How well do first-principles methods describe KSmF4 (Pnma)?

Volume
- calculated, SevenNet-l3i5+D3(BJ) (machine-learned potential): 14.81 Å³/atom
- calculated, r2SCAN: 14.55 Å³/atom
- calculated, PBEsol: 14.46 Å³/atom
- calculated, r2SCAN0: 14.4 Å³/atom
- measured: 15.10 Å³/atom (diffraction)